DFT results

crystal; space group; case; observed; method; remark; highest Γ-point phonon frequency [cm-1]
wurtzite GaSb; P63mc; +1% biaxial strain in the (0001) plane, other dimensions held; unstrained GaSb (zinc blende, F-43m): highest zone-centre phonon = 225.6 cm⁻¹ (Raman scattering); r²SCAN; without LO-TO splitting; 222
ZnPbSSe; R3m; -; -; PET-MAD-S 1.6 (machine-learned potential); without LO-TO splitting; 298
In2NAs; P-4m2; -; -; GGA-PBE; without LO-TO splitting; 389
SnSi6C7; R3m; -; -; PET-MAD-S 1.6 (machine-learned potential); without LO-TO splitting; 929
B₂NP; P3m1; uniaxial [11̄00] strain of +1%, laterally clamped; -; GGA-PBEsol; without LO-TO splitting; 970
TaNbW2Se8; P-6m2; -; -; GFN1-xTB (tight binding); without LO-TO splitting; 298
Cu₃ZnMg₂; R3̄m; -; -; SevenNet-0 (machine-learned potential); without LO-TO splitting; 285
ordered Hg₀.₂₅Zn₀.₇₅S; P3m1; -; -; GGA-PBE; without LO-TO splitting; 321
h-BN; P63/mmc; -0.8% uniaxial strain along [11-20]; unstrained BN (hexagonal, AA' stacking, P63/mmc): highest zone-centre phonon = 1367 cm⁻¹ (infrared spectroscopy); rev-vdW-DF2; without LO-TO splitting; 1368
ordered Si₀.₅Sn₀.₅; Pmma; -2.4% equibiaxial strain in (001); -; optB86b-vdW; without LO-TO splitting; 424
B20 CoSi; -; ε_[001] = +2%, uniaxial; unstrained CoSi (B20 cubic, P213): highest zone-centre phonon = 423.4 cm⁻¹ (single crystal, 40 K, inelastic neutron scattering); GFN1-xTB (tight binding); without LO-TO splitting; 410
Cd2HgS3; I-4m2; -; -; PET-OMat-S+D3(BJ) (machine-learned potential); without LO-TO splitting; 280
ZrBaTe₃; Pnma; -; -; PET-OMAD-S (machine-learned potential); without LO-TO splitting; 208
Ca₂GeO₄; P6₃mc; -; -; MACE-MPA-0 (machine-learned potential); without LO-TO splitting; 913
CrWS₂Se₂; P3m1; -1% equibiaxial strain in (0001); -; PET-MAD-S 1.6+D3(BJ) (machine-learned potential); without LO-TO splitting; 457
Co₂RuSi₆; P3̄m1; -; -; PET-OMat-S (machine-learned potential); without LO-TO splitting; 356